First-principles data

[r2SCAN+SOC] InY₂ [P6₃/mmc], uniaxial strain ∥ [11̄00]: -1.2%: volume = 28 Å3/atom [expt.: unstrained InY2 (P63/mmc): volume = 28.26 Å³/atom (diffraction)]